Formula & Space group & Case & Functional & Remark & Result & measured \\
\hline
SnBiSbTe4 & R3m & sheet, 1 layer & LDA & - & cleavage energy Ecl 0.3 J m⁻² & - \\
HgSn3 & P63/mmc & (0001) surface, 5.5 Å film & PBEsol & doubtful & DOS within ~0.2 eV of EF 0.520 states/eV per atom & - \\
In3AlGa2S3Se3 & Cm & - & PBE0@PBE & - & calculated energy band gap 2.3 eV & - \\
Pb3SeTe2 & I4/mmm, No. 139 & - & GFN1-xTB (tight binding) & - & mean atomic volume 29 Å³/atom & - \\
Ti2CN & P4/mmm & O substituting for N, 25% O & PBE & - & DOS within ~0.4 eV of EF 0.342 states/eV per atom & - \\
Rb2Sn2O3 & R-3m, No. 166 & - & PBE & doubtful & total (electronic + ionic) dielectric constant 13 & - \\
Zr2Ti2Te7Se & - & 2D sheet & PBE & - & ⟨dNN⟩ 2.742 Å; z_max − z_min of the atomic positions 3.623 Å; length of lattice vector a 7.713 Å; b 13.32 Å; mean bond length at the Se site for 3-fold coordination 2.600 Å; mean bond length at the Te site for 3-fold coordination 2.859 Å & - \\
Ta4Nb2CN2 & C2, No. 5 & - & r2SCAN & - & density 12.94 g/cm³; ⟨dNN⟩ 2.164 Å; length of lattice vector a 5.341 Å; b 9.225 Å; lattice parameter c 4.946 Å; angle between the a and c axes of the conventional cell 90.06 deg & - \\
wilkmanite (trinickel tetraselenide) & - & (001) slab, 5.3 Å thick film & PBEsol & - & DOS within ~0.2 eV of EF 0.827 states/eV per atom & - \\
K2AgInBr6 & Fm-3m, No. 225 & - & r2SCAN & - & mean atomic volume 33 Å³/atom & - \\
Hf4CN3 & Pm-3m, No. 221 & germanium atom occupying a carbon lattice site (Ge(C)), on 1 of 4 sublattice sites & optB88-vdW & doubtful: it includes the strain energy of another functional's geometry & ΔE_sub 5.2 eV & - \\
ordered AlP0.5As0.5 & P3m1, No. 156 & (11-20) slab, 15.7 Å thick film & PBE & - & E_surf 0.7 J m⁻² & - \\
Ta3Nb2VC3 & P3m1, No. 156 & hafnium atom occupying a niobium lattice site (Hf(Nb)) (site 1 of 2), on 1 of 8 sublattice sites & PBE & doubtful: it includes the strain energy of another functional's geometry & ΔE_sub 0.0 eV & - \\
FeRu3 & P63/mmc & (0001) surface, 4.2 Å film & PBEsol & doubtful & E_surf 2.9 J m⁻² & - \\
hexagonal dinickel phosphide & - & - & PBEsol & - & mean atomic volume 11 Å³/atom & volume 11.17 Å³/atom (diffraction) \\
diiridium phosphide & Fm-3m, No. 225 & antimony atom occupying a phosphorus lattice site (Sb(P)), on 1 of 8 sublattice sites & rSCAN & - & DOS within ~0.4 eV of EF 0.317 states/eV per atom & - \\
Si3CGe2 & Cm, No. 8 & arsenic atom occupying a germanium lattice site (As(Ge)) (site 4 of 4), with 8.33% arsenic & PBEsol & - & DOS within ~0.4 eV of EF 0.130 states/eV per atom & - \\
tantala & Pmmn, No. 59 & (010) slab, 6.6 Å thick film & PET-MAD-S 1.6 (machine-learned potential) & - & E_surf 0.8 J m⁻² & - \\
Ti4S4TeSe3 & P3m1 & sheet, 1 layer & PBE+D3(BJ) & - & workfunction 5.4 eV & - \\
Zn3S2Se & Imm2, No. 44 & - & PBE0@PBE & - & calculated minimum direct energy gap 3.667 eV & - \\
titanium monosilicide & - & (100) surface slab, approximately 10 Å thick & PW91 & - & workfunction 3.0 eV & - \\
PtPdTe2Se2 & Pm, No. 6 & neutral selenium-on-palladium antisite defect (Se(Pd)), 24-atom supercell & PBEsol & - & average outward breathing displacement of the defect's nearest neighbours 0.172 Å; maximum change in position of a host atom 0.285 Å & - \\
Co3Ag & Pmmn, No. 59 & (100) slab, 6.2 Å thick film & PBEsol & - & calculated energy band gap 0.0 eV & - \\
Si4C3Ge & Amm2, No. 38 & - & PBE & - & DOS within ~0.4 eV of EF 0.111 states/eV per atom & - \\
HfWO4 & - & (010) surface slab, t_film ≈ 10 Å, surface ∥ parent {110}_tet, S replacing the outermost O & PBEsol & - & DOS within ~0.2 eV of EF 0.584 states/eV per atom & - \\
ThBiSe & P4/nmm, No. 129 & zirconium atom occupying a thorium lattice site (Zr(Th)), on 1 of 8 sublattice sites & r2SCAN+SOC & doubtful: it includes the strain energy of another functional's geometry & ΔE_sub 1.8 eV & - \\
Bi2InSbS2Te4 & Pm, No. 6 & 2D sheet, 3 monolayers & r2SCAN+D4 & doubtful & ionization potential 5.0 eV & - \\
TiNiSi & F-43m & - & PBE & - & calculated energy band gap 0.8 eV & - \\
Co & Fm-3m & (111) surface, 10.2 Å film & PBE & - & net magnetic moment μ 1.7 μB/atom & - \\
Pt4Se5Te3 & P3m1 & Bi substituting for Se (site 3 of 5), 20% Bi & r2SCAN & - & DOS within ~0.4 eV of EF 0.317 states/eV per atom & - \\
B2 IrAl & - & - & PBEsol & - & highest Γ-point phonon frequency of the simulation cell 347.7 cm^-1 & - \\
ordered Mg0.25Zn0.75O & P3m1, No. 156 & (11-20) slab, 4.9 Å thick film & PBEsol & - & E_surf 1.2 J m⁻² & - \\